DFT results

- KSbS2 (R-3m): DFT-PBEsol calculated minimum direct band gap 1.337 eV [experimental value: KSbS2 (C2/c): band gap 1.67 eV (polycrystal, 300 K, database entry flagged as not calculated)]
- SnPtSe4, two-dimensional structure, +2.4% uniaxial strain in its plane, at right angles to a shortest lattice vector, other dimensions held: DFT (LDA) calculated minimum direct band gap 1.184 eV
- In2PAs (P-4m2), +2.4% shear strain between [110] and [001]: hybrid DFT (HSE06) calculated minimum direct band gap 0.872 eV
- SnSi5C6 (Pm), -0.75% biaxial strain in the (001) plane: PBE0@PBE calculated minimum direct band gap 2.568 eV